{"formula": "WV₃C₄", "sg": "Pmm2, No. 25", "case": "on the lattice of WMo3C4", "xc": "PBEsol", "density of states within about 0.2 eV of the Fermi level [states/eV per atom]": 1.036}
{"formula": "dinickel boride", "sg": "I4/mcm, No. 140", "case": "+2.4% uniaxial strain along [001]", "xc": "AM05", "density of states within about 0.2 eV of the Fermi level [states/eV per atom]": 0.592}
{"formula": "TiAg₅", "sg": "P4/mmm, No. 123", "case": "on the lattice of ZrAg5", "xc": "r²SCAN", "density of states within about 0.2 eV of the Fermi level [states/eV per atom]": 0.462, "spin polarisation near the Fermi level [%]": 16.04, "largest spin moment on one atom [μB]": 1.145, "Drude plasma energy (mean over directions) [eV]": 5.089, "Drude plasma energy (in the basal plane) [eV]": 5.192, "Drude plasma energy (along c) [eV]": 4.877}
{"formula": "MgAuZn₂", "sg": "I4/mmm, No. 139", "xc": "SCAN", "density of states within about 0.2 eV of the Fermi level [states/eV per atom]": 0.156, "mean Fermi velocity [10⁵ m/s]": 12.19}
{"formula": "TiVC2", "sg": "P63/mmc", "xc": "LDA", "density of states within about 0.2 eV of the Fermi level [states/eV per atom]": 0.687}
{"formula": "PbSi7", "sg": "P3m1", "xc": "r²SCAN", "density of states within about 0.2 eV of the Fermi level [states/eV per atom]": 0.141}
{"formula": "Sc₂NS", "sg": "R3m, No. 160", "xc": "r²SCAN", "density of states within about 0.2 eV of the Fermi level [states/eV per atom]": 0.452, "mean Fermi velocity [10⁵ m/s]": 3.449, "Drude plasma energy (mean over directions) [eV]": 3.346, "Drude plasma energy (in the basal plane) [eV]": 3.902, "Drude plasma energy (along c) [eV]": 1.770, "resistivity times mean free path, ρλ (mean over directions) [10⁻¹⁶ Ω m²]": 16.52}
{"formula": "NbAu₄", "sg": "I4/m, No. 87", "case": "-0.8% uniaxial strain along [001]", "xc": "HSEsol", "density of states within about 0.2 eV of the Fermi level [states/eV per atom]": 0.602, "energy relative to the unstrained cell [meV/atom]": 0.449, "uniaxial stress, positive in tension [GPa]": -0.984}
{"formula": "D03 Fe3Ga", "sg": "Fm-3m", "case": "at 4 GPa", "xc": "PBEsol", "density of states within about 0.2 eV of the Fermi level [states/eV per atom]": 0.818, "mean Fermi velocity [10⁵ m/s]": 2.553, "spin polarisation near the Fermi level [%]": -35.33, "largest spin moment on one atom [μB]": 2.362, "experimental value": "Fe3Ga (Fm-3m) at ambient pressure: ordered moment 1.7 μB (for Fe)"}
{"formula": "Cd2Au3Si", "sg": "R-3m", "case": "on the lattice of Cd2Ni3Si", "xc": "HSE06", "density of states within about 0.2 eV of the Fermi level [states/eV per atom]": 0.154}
{"formula": "V2SSeTe2", "sg": "R3m", "xc": "HLE17", "density of states within about 0.2 eV of the Fermi level [states/eV per atom]": 0.496, "spin polarisation near the Fermi level [%]": 47.47, "largest spin moment on one atom [μB]": 2.090}
{"formula": "ZrTa₂MoSi₂", "sg": "Cm, No. 8", "xc": "HSE06", "density of states within about 0.2 eV of the Fermi level [states/eV per atom]": 0.418}
{"formula": "Ti₂WAl", "sg": "P4/mmm, No. 123", "xc": "HSE06", "density of states within about 0.2 eV of the Fermi level [states/eV per atom]": 0.402, "mean Fermi velocity [10⁵ m/s]": 5.207}
{"formula": "Mo₃Al", "sg": "Immm, No. 71", "xc": "optB88-vdW", "density of states within about 0.2 eV of the Fermi level [states/eV per atom]": 0.788, "mean Fermi velocity [10⁵ m/s]": 3.625}
{"formula": "Hf2Ag", "sg": "I4/mmm", "xc": "PBEsol", "density of states within about 0.2 eV of the Fermi level [states/eV per atom]": 0.419, "mean Fermi velocity [10⁵ m/s]": 4.684, "Drude plasma energy (mean over directions) [eV]": 3.720, "Drude plasma energy (in the basal plane) [eV]": 3.668, "Drude plasma energy (along c) [eV]": 3.822, "resistivity times mean free path, ρλ (mean over directions) [10⁻¹⁶ Ω m²]": 18.93}
{"formula": "ScTaP", "sg": "P4/nmm, No. 129", "xc": "HSEsol+SOC", "density of states within about 0.2 eV of the Fermi level [states/eV per atom]": 0.327}
{"formula": "silver hexathiohypodiphosphate", "sg": "Imm2, No. 44", "case": "on the lattice of Ag2AsS3", "xc": "r²SCAN", "density of states within about 0.2 eV of the Fermi level [states/eV per atom]": 0.499}
{"formula": "RuPtO4", "sg": "Cmmm", "case": "+2.4% biaxial strain in the (001) plane", "xc": "AM05", "density of states within about 0.2 eV of the Fermi level [states/eV per atom]": 0.637, "energy relative to the unstrained cell [meV/atom]": 13.15, "mean in-plane stress, positive in tension [GPa]": 8.502}
{"formula": "tantalum hemicarbide", "sg": "P-31m, No. 162", "xc": "WC", "density of states within about 0.2 eV of the Fermi level [states/eV per atom]": 0.356}
{"formula": "HfZrSnC", "sg": "P-3m1, No. 164", "xc": "WC", "density of states within about 0.2 eV of the Fermi level [states/eV per atom]": 0.386}
{"formula": "HfTaNbC3", "sg": "Imm2", "case": "-1.5% uniaxial strain along [100], other dimensions held", "xc": "HSE06", "density of states within about 0.2 eV of the Fermi level [states/eV per atom]": 0.246, "energy relative to the unstrained cell [meV/atom]": 5.074, "uniaxial stress, positive in tension [GPa]": -9.623}
{"formula": "MoPt", "sg": "P4/mmm, No. 123", "xc": "SCAN", "density of states within about 0.2 eV of the Fermi level [states/eV per atom]": 0.767, "mean Fermi velocity [10⁵ m/s]": 4.819}
{"formula": "Ti₂Sn", "sg": "P6₃/mmc, No. 194", "case": "at 4 GPa", "xc": "r2SCAN+SOC", "remark": "doubtful: the average over energy may be far from the value at the Fermi level itself, and can even change the other way", "density of states within about 0.2 eV of the Fermi level [states/eV per atom]": 0.442}
{"formula": "Ti₂PdAg", "sg": "Fm-3m, No. 225", "case": "on the lattice of Sc2PdAg", "xc": "r²SCAN", "density of states within about 0.2 eV of the Fermi level [states/eV per atom]": 0.942, "mean Fermi velocity [10⁵ m/s]": 3.331, "spin polarisation near the Fermi level [%]": 24.65, "largest spin moment on one atom [μB]": 0.980}
{"formula": "Y₂Sc₂Se₃S", "sg": "Pm, No. 6", "case": "-2% biaxial strain in the (001) plane", "xc": "PBEsol", "density of states within about 0.2 eV of the Fermi level [states/eV per atom]": 0.265, "energy relative to the unstrained cell [meV/atom]": 7.637, "mean in-plane stress, positive in tension [GPa]": -2.980}
{"formula": "LaRuAsO", "sg": "P4/nmm, No. 129", "xc": "HSE06", "density of states within about 0.2 eV of the Fermi level [states/eV per atom]": 0.164}
{"formula": "L12 Fe₃Pt", "sg": "Pm-3m, No. 221", "case": "-3% biaxial strain in the (111) plane", "xc": "SCAN", "density of states within about 0.2 eV of the Fermi level [states/eV per atom]": 0.747, "mean Fermi velocity [10⁵ m/s]": 3.743, "spin polarisation near the Fermi level [%]": -66.48, "largest spin moment on one atom [μB]": 2.983, "experimental value": "unstrained Fe3Pt (Cu3Au type, Pm-3m): ordered moment 2.7 μB (for Fe, 4.2 K, atomically ordered)"}
{"formula": "Cu3Au-type PdCu₃", "xc": "LAK", "density of states within about 0.2 eV of the Fermi level [states/eV per atom]": 0.355, "mean Fermi velocity [10⁵ m/s]": 7.537}
{"formula": "tungsten digermanide", "sg": "I4/mmm, No. 139", "case": "-0.75% uniaxial strain along [100]", "xc": "optB88-vdW", "density of states within about 0.2 eV of the Fermi level [states/eV per atom]": 0.317, "mean Fermi velocity [10⁵ m/s]": 4.527, "energy relative to the unstrained cell [meV/atom]": 0.707, "uniaxial stress, positive in tension [GPa]": -1.946}
{"formula": "TaPt", "sg": "Cmcm, No. 63", "xc": "rMS-RPBEl", "density of states within about 0.2 eV of the Fermi level [states/eV per atom]": 0.876, "mean Fermi velocity [10⁵ m/s]": 3.331, "energy relative to the P4/mmm structure [meV/atom]": 101.5}
{"formula": "vulcanite copper monotelluride", "xc": "r2SCAN+D3(BJ)", "remark": "doubtful", "density of states within about 0.2 eV of the Fermi level [states/eV per atom]": 0.330}
{"formula": "Si3C2", "sg": "Cm", "case": "+1.6% biaxial strain in the (001) plane, other dimensions held", "xc": "PBEsol", "density of states within about 0.2 eV of the Fermi level [states/eV per atom]": 0.159, "energy relative to the unstrained cell [meV/atom]": 6.657, "mean in-plane stress, positive in tension [GPa]": 5.483}